Within HSE, AlSb (F-43m) (at 2 GPa) is found to have an atomic volume of 28.4 Å³/atom. In experiments on AlSb (F-43m) at ambient pressure, the volume is 28.86 Å³/atom (diffraction). trigonal MgCd3Hg2S6 (P3m1) (+1.6% uniaxial strain along [11-20]) was studied in HSE, where its atomic volume equals 25.3 Å³/atom. tetragonal Hf5Pt3 (P-4m2) (+1% uniaxial strain along [001]) was studied in DFT-LDA, where its atomic volume equals 17.8 Å³/atom. orthorhombic MgZn3S3Te (Pmn21) was studied in r²SCAN+D4, where its atomic volume equals 22.2 Å³/atom. Within vdW-DF-cx, trigonal TaZrC (P31m) is found to have an atomic volume of 15.0 Å³/atom. Within r²SCAN, tetragonal Cs2MgI4 (I4/mmm) is found to have an atomic volume of 46.8 Å³/atom. orthorhombic Fr4Au4Se3S (Imm2) (at 4.5 GPa) was studied in r²SCAN, where its atomic volume equals 31.4 Å³/atom. Within DFT-LDA, cubic Y3TiO (Pm-3m) (remark: doubtful) is found to have an atomic volume of 20.2 Å³/atom. Within WC, tetragonal BeZnS2 (P-4m2) (-3% biaxial strain in the (001) plane) is found to have an atomic volume of 16.1 Å³/atom. orthorhombic IrPt2Al3 (Cmmm) was studied in r²SCAN, where its atomic volume equals 14.1 Å³/atom. hexagonal AgAlSe2 (P63/mmc) was studied in OFR2, where its atomic volume equals 22.8 Å³/atom. Experimentally, AgAlSe2 (I-42d) has a volume of 23.83 Å³/atom (diffraction). Hf3TaN (Pm-3m) was studied in GGA-PBEsol, where its atomic volume equals 17.1 Å³/atom. hexagonal KAuI2 (P63/mmc) was studied in PET-OMAD-S (machine-learned potential), where its atomic volume equals 54.3 Å³/atom. rhombohedral SnHfO3 (R3m) (started as R3m) was studied in DFT-LDA, where its atomic volume equals 13.7 Å³/atom. Within r²SCAN+SOC, monoclinic ZrTa2VSi2 (Cm) is found to have an atomic volume of 16.1 Å³/atom. monoclinic Sn2TaSe4Te2 (C2/m) (-0.5% biaxial strain in the (001) plane) was studied in r²SCAN+D3(BJ), where its atomic volume equals 27.5 Å³/atom. trigonal Cs3ClBr2 (P-3m1) was studied in rSCAN, where its atomic volume equals 46.8 Å³/atom. cubic SrCaPtCu (F-43m) was studied in BLYP, where its atomic volume equals 25.0 Å³/atom. Within r²SCAN+D3(BJ)-ATM, monoclinic KAgTl2O2 (Cm) is found to have an atomic volume of 21.3 Å³/atom. orthorhombic BaCaAg2Sn2 (Imm2) (-2.25% biaxial strain in the (100) plane) was studied in GGA-PBEsol, where its atomic volume equals 25.6 Å³/atom. chalcopyrite ZnGeP2 (+2.4% biaxial strain in the (001) plane) was studied in r²SCAN, where its atomic volume equals 20.4 Å³/atom. In the lab, unstrained ZnGeP2 (I-42d) shows a volume of 20.05 Å³/atom (diffraction). Within MS0, rhombohedral SrAu4P2 (R-3m) is found to have an atomic volume of 19.5 Å³/atom. tetragonal BaScAu2 (P4/mmm) was studied in r²SCAN, where its atomic volume equals 24.5 Å³/atom. Within PET-OMAD-S (machine-learned potential), cubic NbPtGa (F-43m) is found to have an atomic volume of 18.0 Å³/atom.